Q: What does GGA-PBEsol give for yttrium hafnium nitride (YHf3N4) in P63/mmc, #194?
A: The volume is 12.0 Å³ per atom.

Task: estimate the HSE result for Na3LiAl4C4 in P-6m2.
Answer: theoretical band gap 0.31 eV

Task: estimate the rev-vdW-DF2 result for zirconium vanadium selenide (ZrV2Se6) in P-31m, #162.
Answer: energy of formation -0.88 eV per atom

Task: estimate the MACE-MPA-0 (machine-learned potential) result for V3FeCo4 intermetallic in I4/mmm, #139.
Answer: energy of formation -0.11 eV per atom

Q: What does PET-OMat-S (machine-learned potential) give for In2Zr2Se3S3 in Pm (+1% biaxial strain in the (001) plane)?
A: The energy relative to the unstrained cell is 0.899 meV/atom and the mean in-plane stress, positive in tension is 0.534 GPa.

Q: What does HSE give for beta-dimagnesium silicate?
A: The theoretical smallest direct gap is 6.646 eV.
When Mg2SiO4 (forsterite, Pnma) is measured, the band gap is 7.8 eV.

Q: What does vdW-DF-cx give for strontium tungsten oxide (Sr2W3O8) in C2/m, #12 (-1.2% biaxial strain in the (010) plane)?
A: The density of states within about 0.4 eV of the Fermi level is 0.135 states/eV per atom.

Q: What does r²SCAN give for lanthanum palladium silicide (LaPdSi2) in Cmcm, #63 (+2.25% biaxial strain in the (001) plane)?
A: The density of states within about 0.2 eV of the Fermi level is 0.395 states/eV per atom, the energy relative to the unstrained cell is 10.57 meV/atom and the mean in-plane stress, positive in tension is 3.739 GPa.

Q: What does GW (G0W0 from r2SCAN) give for O6 Se1 Y2 in I-42m, #121?
A: The theoretical band gap is 6.49 eV.

Q: What does GGA-PBEsol give for Sc2In2P3F3 in C2 (-1.5% uniaxial strain along [010])?
A: The volume is 19.9 Å³ per atom.

Task: estimate the r²SCAN result for Ba2IrAu intermetallic in R3m, #160.
Answer: density of states within about 0.2 eV of the Fermi level 0.663 states/eV per atom and mean Fermi velocity 2.275 10⁵ m/s

Q: What does GGA-PBEsol give for B1 cadmium monosulfide (at 7.5 GPa)?
A: The volume is 18.3 Å³ per atom.
Measurements on CdS (F-43m) at ambient pressure find a volume of 24.81 Å³/atom (diffraction).